Simulation summary

SnAs2O7 (C2, No. 5) | r2SCANh | theoretical bandgap energy: 4.3 eV
Cs2TlF5 (Immm) | DFT-HSE06 | theoretical bandgap energy: 5.2 eV
Ti3Se2S2Br4 (P2/m, No. 10) | DFT-r2SCAN | net magnetic moment μ: 0.0 μB/atom
beta-magnesium diphosphate, temperature: 300 | self-consistent phonons (a learned potential corrected by PBEsol, on DFT's structure as the potential relaxed it when warm) | lowest static phonon frequency in the supercell at 300 K from SCPH with a PBEsol-corrected machine-learning potential: 25 cm-1 | static SCPH frequency of the lowest cell-doubling mode at 300 K with a PBEsol-corrected potential: 30 cm-1 | lowest optical phonon frequency at Γ in the static limit at 300 K from SCPH with a PBEsol-corrected interatomic potential: 75 cm-1 | lowest static ω_opt(Γ) if that mode is polar (SCPH, 300 K, PBEsol-corrected potential): 75 cm-1 | anharmonicity score σ^A with nuclear quantum effects at T = 300 K from SCPH using an ML potential corrected to PBEsol: 0.22 | V(300 K) from SCPH with a PBEsol-corrected MLIP: 10.85 Å^3/atom [measured: volume 10.69 Å³/atom (diffraction)]